Simulation summary

* CaBa4O5 (I4/mmm), +1.6% biaxial strain in the (100) plane: PBE c lattice constant 27.95 Å, calculated density 5.221 g/cm^3, nearest-neighbor distance averaged over all atoms 2.580 Å, minimum distance from Ba to its nearest neighbors 2.567 Å, longest Ba–neighbour distance in the first coordination sphere 3.184 Å, strain perpendicular to the (100) plane -1.006 %
* Th3Si2 (P4/mbm), +2% biaxial strain in the (100) plane: r2SCAN c lattice constant 4.252 Å, calculated density 9.460 g/cm^3, nearest-neighbor distance averaged over all atoms 2.887 Å, minimum distance from Th to its nearest neighbors 3.134 Å, longest Th–neighbour distance in the first coordination sphere 3.620 Å, strain perpendicular to the (100) plane -1.322 % [experimental value: unstrained Th3Si2 (D5a, P4/mbm): density = 9.8 g/cm³ (calculated from lattice constants, X-ray); unstrained Th3Si2 (tetragonal, P4/mbm): a = 7.841, c = 4.166 Å]
* Li2ZnSnS4 (I-42m), -1.5% uniaxial strain along [100]: PBE c lattice constant 11.61 Å, calculated density 3.136 g/cm^3, nearest-neighbor distance averaged over all atoms 2.392 Å, minimum distance from Sn to its nearest neighbors 2.434 Å, longest Sn–neighbour distance in the first coordination sphere 2.434 Å, mean lateral strain ε_lat 0.623 % [experimental value: unstrained Li2ZnSnS4 (phase not stated): density = 3.173 g/cm³ (calculated from X-ray cell)]
* CuCo (P-6m2), -1.6% biaxial strain in the (10-10) plane: PBE c lattice constant 4.195 Å, calculated density 9.027 g/cm^3, nearest-neighbor distance averaged over all atoms 2.454 Å, minimum distance from Cu to its nearest neighbors 2.454 Å, longest Cu–neighbour distance in the first coordination sphere 2.547 Å, strain perpendicular to the (10-10) plane 1.338 %
* Ga3In3N4As2 (P3m1), +1% biaxial strain in the (10-10) plane: PBE c lattice constant 18.34 Å, calculated density 5.878 g/cm^3, nearest-neighbor distance averaged over all atoms 2.199 Å, minimum distance from As to its nearest neighbors 2.375 Å, longest As–neighbour distance in the first coordination sphere 2.550 Å, strain perpendicular to the (10-10) plane -0.757 %
* Al2Hf5C3 (R-3m), -1.2% uniaxial strain along [11-20]: PBE c lattice constant 51.23 Å, calculated density 10.33 g/cm^3, nearest-neighbor distance averaged over all atoms 2.403 Å, minimum distance from Hf to its nearest neighbors 2.222 Å, longest Hf–neighbour distance in the first coordination sphere 2.353 Å, mean lateral strain ε_lat 0.231 %
* Yb2SO (P4/mmm): PBE c lattice constant 5.273 Å, calculated density 9.041 g/cm^3, longest O–neighbour distance in the first coordination sphere 2.636 Å
* Ru2SrAs2 (I4/mmm), -2% uniaxial strain along [100]: PBEsol c lattice constant 11.13 Å, calculated density 7.681 g/cm^3, nearest-neighbor distance averaged over all atoms 2.578 Å, minimum distance from Ru to its nearest neighbors 2.395 Å, longest Ru–neighbour distance in the first coordination sphere 2.415 Å, mean lateral strain ε_lat 0.924 % [experimental value: unstrained Ru2SrAs2 (ThCr2Si2-type tetragonal, I4/mmm): a = 4.171, c = 11.184 Å (powder XRD)]
* InCaNH2 (P-6m2): rev-vdW-DF2 (remark: doubtful) c lattice constant 9.368 Å
* Zr4HfCN4 (R-3m), +3% biaxial strain in the (11-20) plane: LDA c lattice constant 40.53 Å, calculated density 8.319 g/cm^3, nearest-neighbor distance averaged over all atoms 2.270 Å, minimum distance from Zr to its nearest neighbors 2.272 Å, longest Zr–neighbour distance in the first coordination sphere 2.385 Å, strain perpendicular to the (11-20) plane -1.835 %
* Ta5P6 (P63/mcm), +0.75% biaxial strain in the (10-10) plane: PBEsol c lattice constant 11.70 Å, calculated density 9.996 g/cm^3, nearest-neighbor distance averaged over all atoms 2.488 Å, minimum distance from Ta to its nearest neighbors 2.486 Å, longest Ta–neighbour distance in the first coordination sphere 2.584 Å, strain perpendicular to the (10-10) plane -0.562 %
* VNb4C5 (R-3m), +2% biaxial strain in the (11-20) plane: PBEsol c lattice constant 38.62 Å, calculated density 7.375 g/cm^3, nearest-neighbor distance averaged over all atoms 2.192 Å, minimum distance from Nb to its nearest neighbors 2.218 Å, longest Nb–neighbour distance in the first coordination sphere 2.263 Å, strain perpendicular to the (11-20) plane -1.227 %
* Zr2TaN3 (I4/mmm), +3% uniaxial strain along [100]: r2SCAN c lattice constant 13.53 Å, calculated density 9.599 g/cm^3, nearest-neighbor distance averaged over all atoms 2.227 Å, minimum distance from Ta to its nearest neighbors 2.237 Å, longest Ta–neighbour distance in the first coordination sphere 2.278 Å, mean lateral strain ε_lat -0.956 %
* delafossite AgInO2 (R-3m), -1.2% biaxial strain in the (10-10) plane: PBEsol c lattice constant 18.59 Å, calculated density 7.316 g/cm^3, nearest-neighbor distance averaged over all atoms 2.072 Å, minimum distance from In to its nearest neighbors 2.164 Å, longest In–neighbour distance in the first coordination sphere 2.182 Å, strain perpendicular to the (10-10) plane 1.173 % [experimental value: unstrained AgInO2 (3-layer polytype, R-3m): a = 3.276, c = 18.875 Å (powder X-ray diffraction)]
* 2H-AlN, +0.5% biaxial strain in the (10-10) plane: PBE c lattice constant 5.042 Å, calculated density 3.179 g/cm^3, nearest-neighbor distance averaged over all atoms 1.904 Å, minimum distance from Al to its nearest neighbors 1.904 Å, longest Al–neighbour distance in the first coordination sphere 1.920 Å, strain perpendicular to the (10-10) plane -0.297 % [experimental value: AlN (hexagonal, P63mc): a = 3.111, c = 4.974 Å (ceramic, after sintering at 4.95 GPa and 1700 C, X-ray diffraction); unstrained AlN (hexagonal, P63mc): density = 3.26 g/cm³ (theoretical)]
* InCuSSe (R3m), -0.5% uniaxial strain along [11-20]: PBE c lattice constant 20.13 Å, calculated density 5.122 g/cm^3, nearest-neighbor distance averaged over all atoms 2.442 Å, minimum distance from Se to its nearest neighbors 2.661 Å, longest Se–neighbour distance in the first coordination sphere 2.674 Å, mean lateral strain ε_lat 0.157 %
* Ag4BeO6 (R-3m): PBE (remark: doubtful) c lattice constant 12.38 Å
* TiTaCAl (R3m), -1.5% uniaxial strain along [11-20]: PBE c lattice constant 21.18 Å, calculated density 7.825 g/cm^3, nearest-neighbor distance averaged over all atoms 2.317 Å, minimum distance from C to its nearest neighbors 2.096 Å, longest C–neighbour distance in the first coordination sphere 2.186 Å, mean lateral strain ε_lat 0.345 %
* Mo4W (I4/m), +0.5% biaxial strain in the (100) plane: LDA c lattice constant 3.128 Å, calculated density 12.40 g/cm^3, nearest-neighbor distance averaged over all atoms 2.694 Å, minimum distance from Mo to its nearest neighbors 2.693 Å, longest Mo–neighbour distance in the first coordination sphere 2.711 Å, strain perpendicular to the (100) plane -0.419 %
* TiZrPb2O6 (P4mm), -1% uniaxial strain along [100]: PBE c lattice constant 9.094 Å, calculated density 7.500 g/cm^3, nearest-neighbor distance averaged over all atoms 2.063 Å, minimum distance from Zr to its nearest neighbors 1.943 Å, longest Zr–neighbour distance in the first coordination sphere 2.081 Å, mean lateral strain ε_lat 0.891 %
* Ga2Er (P6/mmm), +1% biaxial strain in the (10-10) plane: PBEsol c lattice constant 3.563 Å, calculated density 8.604 g/cm^3, nearest-neighbor distance averaged over all atoms 2.702 Å, minimum distance from Ga to its nearest neighbors 2.515 Å, longest Ga–neighbour distance in the first coordination sphere 2.536 Å, strain perpendicular to the (10-10) plane -0.500 % [experimental value: unstrained Ga2Er (P6/mmm): a = 4.23, c = 4 Å (diffraction)]
* delafossite TaAgN2, +1% biaxial strain in the (11-20) plane: r2SCAN c lattice constant 19.09 Å, calculated density 9.618 g/cm^3, nearest-neighbor distance averaged over all atoms 2.106 Å, minimum distance from Ag to its nearest neighbors 2.123 Å, longest Ag–neighbour distance in the first coordination sphere 2.123 Å, strain perpendicular to the (11-20) plane -0.484 % [experimental value: unstrained TaAgN2 (R-3m): a = 3.141, c = 18.81 Å (powder)]
* Sn3Ge4C (P3m1), -1.5% biaxial strain in the (10-10) plane: PBE c lattice constant 13.47 Å, calculated density 5.619 g/cm^3, nearest-neighbor distance averaged over all atoms 2.398 Å, minimum distance from Ge to its nearest neighbors 2.026 Å, longest Ge–neighbour distance in the first coordination sphere 2.661 Å, strain perpendicular to the (10-10) plane 0.952 %
* NbCu3Se3S (R3m), -1% biaxial strain in the (11-20) plane: r2SCAN c lattice constant 9.782 Å, calculated density 5.247 g/cm^3, nearest-neighbor distance averaged over all atoms 2.364 Å, minimum distance from Cu to its nearest neighbors 2.311 Å, longest Cu–neighbour distance in the first coordination sphere 2.463 Å, strain perpendicular to the (11-20) plane 0.643 %
* MgGaScO4 (R3m), +4.5% biaxial strain in the (10-10) plane: PBE c lattice constant 26.47 Å, calculated density 3.957 g/cm^3, nearest-neighbor distance averaged over all atoms 2.009 Å, minimum distance from O to its nearest neighbors 1.915 Å, longest O–neighbour distance in the first coordination sphere 2.236 Å, strain perpendicular to the (10-10) plane -3.962 %
* NiCoFe2 (P4mm), +1.5% uniaxial strain along [100]: PBEsol c lattice constant 20.66 Å, calculated density 8.775 g/cm^3, nearest-neighbor distance averaged over all atoms 2.469 Å, minimum distance from Fe to its nearest neighbors 2.451 Å, longest Fe–neighbour distance in the first coordination sphere 2.520 Å, mean lateral strain ε_lat -0.419 %
* PtCuAsI (P3m1): PBE (remark: doubtful) c lattice constant 6.743 Å
* In9Co2K (P6/mmm), +1.5% biaxial strain in the (10-10) plane: r2SCAN c lattice constant 4.298 Å, calculated density 6.888 g/cm^3, nearest-neighbor distance averaged over all atoms 2.797 Å, minimum distance from K to its nearest neighbors 3.804 Å, longest K–neighbour distance in the first coordination sphere 4.446 Å, strain perpendicular to the (10-10) plane -1.010 % [experimental value: unstrained In9Co2K (P6/mmm): a = 8.791, c = 4.236 Å (293 K, diffraction)]
* BiSb3Te6 (R3m), +0.75% biaxial strain in the (0001) plane: PBE+D3(BJ) c lattice constant 59.43 Å, calculated density 6.908 g/cm^3, nearest-neighbor distance averaged over all atoms 3.056 Å, minimum distance from Bi to its nearest neighbors 3.066 Å, longest Bi–neighbour distance in the first coordination sphere 3.235 Å, strain perpendicular to the (0001) plane -0.838 %
* SiO2 (I-4), -0.75% biaxial strain in the (110) plane: PBE c lattice constant 5.048 Å, calculated density 2.034 g/cm^3, nearest-neighbor distance averaged over all atoms 1.623 Å, minimum distance from O to its nearest neighbors 1.621 Å, longest O–neighbour distance in the first coordination sphere 1.629 Å, strain perpendicular to the (110) plane 0.153 % [experimental value: unstrained SiO2 (phase not stated): density = 2.65 g/cm³ (crystalline)]
* AlGaSc2O6 (P-6m2), +1.2% uniaxial strain along [11-20]: PBEsol c lattice constant 11.56 Å, calculated density 4.391 g/cm^3, nearest-neighbor distance averaged over all atoms 1.936 Å, minimum distance from Al to its nearest neighbors 1.853 Å, longest Al–neighbour distance in the first coordination sphere 1.889 Å, mean lateral strain ε_lat -0.404 %
* tetragonal AuCsI3 (I4/mmm), -1.2% biaxial strain in the (100) plane: PBE c lattice constant 12.36 Å, calculated density 5.340 g/cm^3, nearest-neighbor distance averaged over all atoms 2.977 Å, minimum distance from I to its nearest neighbors 2.615 Å, longest I–neighbour distance in the first coordination sphere 2.701 Å, strain perpendicular to the (100) plane 0.961 % [experimental value: unstrained AuCsI3 (tetragonal distorted perovskite, I4/mmm): a = 8.284, c = 12.092 Å (powder X-ray diffraction)]